DFT results

Task: estimate the DD-r²SCANH result for wurtzite BP [P63mc].
Answer: calculated smallest direct gap 3.571 eV
Measurements on BP (F-43m) find a smallest direct gap of 4.25 eV (film, photo- and electroreflectance).

Task: estimate the HSEsol result for RaAlInTe4 [I222] (+1.2% uniaxial strain along [100]).
Answer: calculated smallest direct gap 2.172 eV

Q: What does optB86b-vdW give for Ca4Si2Se7S [Pm] (+1.6% biaxial strain in the (100) plane)?
A: The calculated smallest direct gap is 2.456 eV.

Q: What does PBEsol give for Mg3Zn2Se2Te3 [#44] (in the Cd3Zn2Se2Te3 lattice)?
A: The calculated smallest direct gap is 1.538 eV.

Q: What does rev-vdW-DF2 give for Na3Ag3Sb2 [R-3m] (+2% uniaxial strain along [0001])?
A: The calculated smallest direct gap is 0.561 eV.

Q: What does r²SCAN+D3(BJ)-ATM give for ordered Ge0.5Si0.5O2 [#14]?
A: The calculated smallest direct gap is 4.054 eV.

Task: estimate the DD-r²SCANH result for wolframite-type MgMoO4.
Answer: calculated smallest direct gap 4.752 eV
In the lab, MgMoO4 (C2/m) shows an optical gap of 4.97 eV (the energy at which the edge's Urbach tails converge, from 100 to 500 K, by optical absorption, on a single crystal).

Q: What does evGW@r²SCAN give for stannite Cu2CdSiTe4 [I-42m] (+3% biaxial strain in the (110) plane)?
A: The calculated smallest direct gap is 0.681 eV.

Task: estimate the HSE06 result for Ca2PtO4 [#65].
Answer: calculated smallest direct gap 3.477 eV

Task: estimate the HSE06 result for ordered In0.25Ga0.75N [#115] (uniaxial strain ∥ [100]: +0.75%).
Answer: calculated smallest direct gap 2.006 eV
Experiment gives In0.25Ga0.75N (alloy, P63mc) a band gap of 2.55 eV (film, 105 nm, 295 K, optical transmission).

Q: What does revPBE0+SOC give for BeCuGaS3 [Cm]?
A: The calculated smallest direct gap is 3.311 eV.

Q: What does HSE06 give for ZnPbSn2P3Sb [#1]?
A: The calculated smallest direct gap is 1.116 eV.

Task: estimate the AM05 result for BaCu2S2 [I41/amd].
Answer: calculated smallest direct gap 1.523 eV
Experiment gives BaCu2S2 (α, Pnma) a band gap of 2.3 eV.

Task: estimate the HSE06 result for RbI [#216].
Answer: calculated smallest direct gap 4.859 eV
Experimentally, RbI (Fm-3m) has an optical gap of 5.7 eV (lowest absorption peak).

Task: estimate the HSE06 result for SrHfF6 [#225] (Fm-3m starting geometry).
Answer: calculated smallest direct gap 9.282 eV

Task: estimate the BEEF-vdW result for γ-InSe [R3m] (-3% biaxial strain in the (0001) plane, other dimensions held).
Answer: calculated smallest direct gap 0.889 eV
As measured, unstrained InSe (rhombohedral, R3m) has a smallest direct gap of 1.35 eV.